{"formula": "orthorhombic SrPbO3", "sg": "Pnma", "xc": "G0W0 from r²SCAN", "calculated Eg (G0W0) [eV]": 1.57, "experiment": "band gap = 1.76 eV (optical)"}
{"formula": "Li4Re2O9", "sg": "P-3c1", "xc": "G0W0 from r²SCAN", "calculated Eg (G0W0) [eV]": 4.64}